compound & symmetry & system & lab value & functional & remark & result \\
\hline
Sn3Si3C4Ge2 & No. 8 & (001) plane strained biaxially by +3% & - & GGA-PBEsol & - & lattice parameter a 13.95 angstrom; length of lattice vector b 3.583 angstrom; cell parameter along the c axis 8.373 angstrom; theoretical density 5.258 g/cm^3; nearest-neighbor distance averaged over all atoms 2.066 angstrom; shortest Ge nearest-neighbour distance 2.322 angstrom \\
orthorhombic MgSiN2 & Pna21 & +3% uniaxial strain along [100] & - & GGA-PBE & - & harmonic average of the effective mass of holes over crystal directions 1.384 m0 \\
MnPt & No. 123 & - & volume 13.79 Å³/atom (diffraction) & PET-OMat-S (machine-learned potential) & doubtful: it relaxed to a cell whose proportions differ from the given one's by over 8% & cell volume per atom 15.0 Å^3/atom \\
Ge2N2O & No. 36 & - & - & PW91 & - & calculated minimum direct energy gap 2.614 eV \\
AlGa2N3 & No. 71 & uniaxially strained by -1% along [001] & - & CHGNet 0.3.0 (machine-learned potential) & - & energy difference ΔE with respect to the unstrained lattice 0.453 meV/atom; uniaxial stress (+ tensile, − compressive) -1.368 GPa \\
Ga4Sb3P & No. 215 & in the In4Sb3P lattice & - & HSEsol & - & calculated energy band gap 0.00 eV \\
yttrium sesquioxide & No. 167 & -2.4% (11-20) biaxial strain, out-of-plane dimension fixed & - & GGA-PBE & doubtful & harmonic average of the effective mass of holes over crystal directions 1.706 m0 \\
Ni4GeSi3 & No. 6 & uniaxially strained by +1% along [100] & - & GGA-PBE & - & cell volume per atom 12.7 Å^3/atom \\
TiIrSi2 & Pmmm & - & - & GGA-PBEsol & - & cell volume per atom 13.5 Å^3/atom \\
Ti3ZrO8 & No. 21 & - & - & GGA-PBE & - & longest center-to-vertex distance in the Ti coordination polyhedron 2.081 angstrom \\
BaSrTi2O6 & Fm-3m & +1.2% biaxial strain in the (001) plane & - & GGA-PBEsol & doubtful & harmonic average of the effective mass of holes over crystal directions 1.142 m0 \\
Re2Sn2S7Se & No. 6 & - & - & PBE+D3(BJ) & - & average distance from the Re site to its 6 nearest neighbors 2.408 angstrom \\
InSc4N5 & No. 139 & - & - & GGA-PBE & doubtful: the gap is so narrow that the bands may be inverted & effective mass of electrons 0.25 m0 \\
L10 NiPd & P4/mmm & - & - & MEAM (force field) & - & cell volume per atom 13.1 Å^3/atom \\
Bi2Mg4Se & No. 123 & - & - & PET-OMat-S (machine-learned potential) & - & lowest optical-branch frequency at the BZ center (negative for an imaginary mode) -114.5 cm-1 \\
TiGeSiO6 & No. 3 & (001) plane strained biaxially by -2% & - & r²SCAN & - & lattice parameter a 5.171 angstrom; length of lattice vector b 5.812 angstrom; cell parameter along the c axis 5.501 angstrom; theoretical density 2.761 g/cm^3; nearest-neighbor distance averaged over all atoms 1.670 angstrom; shortest Si nearest-neighbour distance 1.605 angstrom \\
BaBF4I & No. 216 & in the SrBF4I lattice & - & revPBE & - & calculated minimum direct energy gap 5.145 eV \\
B2AlP2As & P3m1 & - & - & GGA-PBE & without LO-TO splitting & highest optical phonon frequency at Γ 740 cm-1 \\
AlCo8Ta3 & No. 12 & - & - & GGA-PBE & - & lattice parameter a 8.810 angstrom; length of lattice vector b 5.344 angstrom; cell parameter along the c axis 6.790 angstrom; theoretical density 11.70 g/cm^3; nearest-neighbor distance averaged over all atoms 2.481 angstrom; lattice angle β of the conventional cell 112.4 ° \\
rutile germanium(IV) oxide & No. 136 & - & formation enthalpy -580.1 kJ/mol (298.15 K) & r²SCAN & doubtful: it includes the strain energy of another functional's geometry & ΔE_f -1.86 eV/atom \\
Sn2STe & No. 123 & in the Pb2STe lattice & - & GGA-PBEsol & - & nearest-neighbor distance averaged over all atoms 3.104 angstrom; average distance from the Sn site to its 6 nearest neighbors 3.104 angstrom \\
Co5Ir & No. 12 & - & - & DFT-LDA & - & near-Fermi-level density of states (DOS, window half-width ≈ 0.2 eV) 1.489 states/eV per atom; spin polarization around the Fermi energy -22.71 %; maximum atom-resolved spin moment 1.693 Bohr magnetons \\
rock-salt aluminium arsenide & No. 225 & - & AlAs (F-43m): volume 22.67 Å³/atom (diffraction) & GGA-PBE & - & cell volume per atom 18.6 Å^3/atom \\
W2STe3 & No. 156 & - & - & rev-vdW-DF2 & - & theoretical density 9.284 g/cm^3; nearest-neighbor distance averaged over all atoms 2.637 angstrom; lattice parameter a 3.438 angstrom; cell parameter along the c axis 13.68 angstrom; average distance from the W site to its 6 nearest neighbors 2.661 angstrom \\